Simulation summary

rhombohedral MgRhAs2 [R3m] by PET-OMat-S (machine-learned potential) → V/N 23.7 Å3/atom
rhombohedral ordered In1.5Ga0.5O3 [R3] by DFT (PBE) → V/N 12.4 Å3/atom
monoclinic Pb2Sn4S3Se3 [Pm], uniaxial strain ∥ [001]: -1% by DFT (PBE) → V/N 27.2 Å3/atom
rutile titanium(IV) oxide [P4_2/mnm] by AM05 → V/N 10.4 Å3/atom; vs experimental value: volume = 10.39 Å³/atom (diffraction)